Ca2MgGa3 (R-3m) by r2SCAN => resistivity from phonons at 300 K (in the basal plane) 14.05 μΩ cm, resistivity from phonons at 300 K (along c) 23.77 μΩ cm, electron-phonon coupling constant λ 0.523, electrons' mean free path at 300 K 7.367 nm
TiMo₅ (#164) by r2SCAN => resistivity from phonons at 300 K (in the basal plane) 5.907 μΩ cm, resistivity from phonons at 300 K (along c) 6.819 μΩ cm, electron-phonon coupling constant λ 0.267, electrons' mean free path at 300 K 14.90 nm
TaInS₂ (#187), +2.4% uniaxial deformation along [0001], cell otherwise fixed by PBEsol => resistivity from phonons at 300 K (in the basal plane) 33.04 μΩ cm, resistivity from phonons at 300 K (along c) 45.16 μΩ cm, electron-phonon coupling constant λ 0.464, electrons' mean free path at 300 K 6.910 nm
LaCuP (#109) by r2SCAN => resistivity from phonons at 300 K (in the basal plane) 79.59 μΩ cm, resistivity from phonons at 300 K (along c) 98.24 μΩ cm, electron-phonon coupling constant λ 0.626, electrons' mean free path at 300 K 2.763 nm
TiRhCu2Al8 (P422) by r2SCAN => resistivity from phonons at 300 K (in the basal plane) 68.37 μΩ cm, resistivity from phonons at 300 K (along c) 30.68 μΩ cm, electron-phonon coupling constant λ 0.508, electrons' mean free path at 300 K 4.405 nm
AgPd (#156) by r2SCAN => resistivity from phonons at 300 K (in the basal plane) 5.601 μΩ cm, resistivity from phonons at 300 K (along c) 5.798 μΩ cm, electron-phonon coupling constant λ 0.172, electrons' mean free path at 300 K 22.16 nm
Au (gold), +3% biaxial strain in (111), no Poisson relaxation by r2SCAN => resistivity from phonons at 300 K (in the basal plane) 4.965 μΩ cm, resistivity from phonons at 300 K (along c) 4.552 μΩ cm, electron-phonon coupling constant λ 0.332, electrons' mean free path at 300 K 18.96 nm; vs expt.: unstrained Au (Fm-3m): resistivity 2.22 μΩ cm (293 K), electron–phonon coupling constant 0.13 (femtosecond pump-probe reflectivity); unstrained Au (fcc, Fm-3m): resistivity 2.35 μΩ cm (293 K)
NbPt₂Zn₃ (#123), at the lattice parameters of NbNi₂Zn₃ by r2SCAN => resistivity from phonons at 300 K (in the basal plane) 7.310 μΩ cm, resistivity from phonons at 300 K (along c) 9.910 μΩ cm, electron-phonon coupling constant λ 0.223, electrons' mean free path at 300 K 24.28 nm
SrLaCu₂As₂ (#164), at the lattice parameters of SrLaPt₂As₂ by PBEsol => resistivity from phonons at 300 K (in the basal plane) 45.61 μΩ cm, resistivity from phonons at 300 K (along c) 293.9 μΩ cm, electron-phonon coupling constant λ 0.314, electrons' mean free path at 300 K 5.072 nm
Hf₄Al₂CN (#164) by r2SCAN => resistivity from phonons at 300 K (in the basal plane) 22.86 μΩ cm, resistivity from phonons at 300 K (along c) 29.71 μΩ cm, electron-phonon coupling constant λ 0.354, electrons' mean free path at 300 K 7.707 nm
Zr₃BN (#155) by r2SCAN => resistivity from phonons at 300 K (in the basal plane) 145.8 μΩ cm, resistivity from phonons at 300 K (along c) 92.60 μΩ cm, electron-phonon coupling constant λ 0.688, electrons' mean free path at 300 K 1.952 nm
Hf2InC (R3m) by r2SCAN => resistivity from phonons at 300 K (in the basal plane) 8.758 μΩ cm, resistivity from phonons at 300 K (along c) 88.58 μΩ cm, electron-phonon coupling constant λ 0.157, electrons' mean free path at 300 K 19.80 nm; vs expt.: Hf2InC (P63/mmc): resistivity 19 μΩ cm (300 K), resistivity 20 μΩ cm (polycrystal, 295 K)
LuGeTe (#129), at the lattice parameters of ScGeTe by PBEsol => resistivity from phonons at 300 K (in the basal plane) 18.65 μΩ cm, resistivity from phonons at 300 K (along c) 56.43 μΩ cm, electron-phonon coupling constant λ 0.562, electrons' mean free path at 300 K 6.048 nm
CuAgSn (#166) by r2SCAN => resistivity from phonons at 300 K (in the basal plane) 8.156 μΩ cm, resistivity from phonons at 300 K (along c) 23.34 μΩ cm, electron-phonon coupling constant λ 0.373, electrons' mean free path at 300 K 13.09 nm
CaZn₂Cu₄ (#139) by r2SCAN => resistivity from phonons at 300 K (in the basal plane) 11.69 μΩ cm, resistivity from phonons at 300 K (along c) 12.13 μΩ cm, electron-phonon coupling constant λ 0.342, electrons' mean free path at 300 K 10.79 nm
SrNiSi (#129) by r2SCAN => resistivity from phonons at 300 K (in the basal plane) 20.92 μΩ cm, resistivity from phonons at 300 K (along c) 30.94 μΩ cm, electron-phonon coupling constant λ 0.350, electrons' mean free path at 300 K 8.173 nm